Simulation summary

MACE-MPA-0 (machine-learned potential) gives Hf2W in Fmmm a shear modulus (VRH average) of 36.01 GPa, an E_VRH of 99.53 GPa, a VRH Poisson's ratio of 0.382, an aggregate compressional wave velocity VP of 3.526 km s⁻¹, a polycrystalline shear wave velocity of 1.542 km s⁻¹ and a Debye temperature (elastic) of 191.7 K.
SevenNet-l3i5 (machine-learned potential) gives Sr2TiGeO6 in Fm-3m a shear modulus (VRH average) of 100.8 GPa, an E_VRH of 252.1 GPa, a VRH Poisson's ratio of 0.250, an aggregate compressional wave velocity VP of 7.415 km s⁻¹, a polycrystalline shear wave velocity of 4.279 km s⁻¹ and a Debye temperature (elastic) of 621.0 K.
SevenNet-l3i5 (machine-learned potential) gives ZrNbTi2O8 in C222 a shear modulus (VRH average) of 31.46 GPa and an E_VRH of 88.65 GPa.
SevenNet-l3i5+D3(BJ) (machine-learned potential) predicts that RbNaTa2O6 in P4/mmm (on the lattice of KNaTa2O6) has a shear modulus (VRH average) of 108.2 GPa, an E_VRH of 275.8 GPa, an elastic stiffness c11 of 443.7 GPa, an elastic stiffness c12 of 86.42 GPa, an elastic stiffness c13 of 79.16 GPa and an elastic stiffness c33 of 455.5 GPa.
PET-MAD-S 1.6 (machine-learned potential) gives WAlN2 in P3m1 a shear modulus (VRH average) of 133.1 GPa, an E_VRH of 348.8 GPa, an elastic stiffness c11 of 468.4 GPa, an elastic stiffness c12 of 164.9 GPa, an elastic stiffness c13 of 221.8 GPa and an elastic stiffness c33 of 665.8 GPa.
SevenNet-0 (machine-learned potential) gives magnesium metatitanate (MgTiO3) in C2/c a shear modulus (VRH average) of 49.06 GPa, an E_VRH of 127.3 GPa, a VRH Poisson's ratio of 0.297, an aggregate compressional wave velocity VP of 7.125 km s⁻¹, a polycrystalline shear wave velocity of 3.825 km s⁻¹ and a Debye temperature (elastic) of 557.0 K. When MgTiO3 (R-3) is measured, the Debye temperature is 687 K (from elastic constants, from the density and sound velocities measured by Liebermann). When MgTiO3 (ilmenite structure, R-3) is measured, the longitudinal speed of sound is 8.38 km/s (polycrystal) and the transverse speed of sound is 4.49 km/s (polycrystal).
PET-OMat-S (machine-learned potential) predicts that FeMoPBi in Pm has a shear modulus (VRH average) of 37.55 GPa and an E_VRH of 99.93 GPa.
r2SCAN meta-GGA predicts that niobium mononitride (NbN) in I41md has a shear modulus (VRH average) of 245.2 GPa, an E_VRH of 590.2 GPa, an elastic stiffness c11 of 726.6 GPa, an elastic stiffness c12 of 151.6 GPa and an elastic stiffness c13 of 146.5 GPa. Experimentally, NbN (hexagonal epsilon, P63/mmc) has a Young's modulus of 510 GPa (ceramic, 300 K, ultrasonic measurements). Experimentally, NbN (hexagonal epsilon-NbN, P63/mmc) has a shear modulus of 200.5 GPa (ceramic, 300 K, ultrasonic interferometry).
PET-OMat-S (machine-learned potential) predicts that AgCuAl2 in P-6m2 has a shear modulus (VRH average) of 33.92 GPa, an E_VRH of 91.34 GPa, an elastic stiffness c11 of 132.9 GPa, an elastic stiffness c12 of 78.18 GPa, an elastic stiffness c13 of 72.82 GPa and an elastic stiffness c33 of 185.4 GPa.
MACE-MPA-0 (machine-learned potential) gives TaTi2N3 in Cm a shear modulus (VRH average) of 143.1 GPa, an E_VRH of 373.1 GPa, a VRH Poisson's ratio of 0.303, an aggregate compressional wave velocity VP of 7.648 km s⁻¹, a polycrystalline shear wave velocity of 4.063 km s⁻¹ and a Debye temperature (elastic) of 623.8 K.
PET-OMat-S (machine-learned potential) gives RuCoSi2 in P4/mmm a shear modulus (VRH average) of 91.94 GPa, an E_VRH of 242.5 GPa, an elastic stiffness c11 of 349.6 GPa, an elastic stiffness c12 of 171.3 GPa, an elastic stiffness c13 of 147.4 GPa and an elastic stiffness c33 of 374.2 GPa.
MACE-MPA-0+D3(BJ) (machine-learned potential) gives yttrium orthoaluminate (YAlO3) in R-3c (remark: doubtful: the cell is unstable against strain in DFT) a shear modulus (VRH average) of 117.2 GPa, an E_VRH of 294.6 GPa, an elastic stiffness c11 of 365.4 GPa, an elastic stiffness c12 of 165.6 GPa, an elastic stiffness c13 of 94.48 GPa and an elastic stiffness c33 of 377.0 GPa.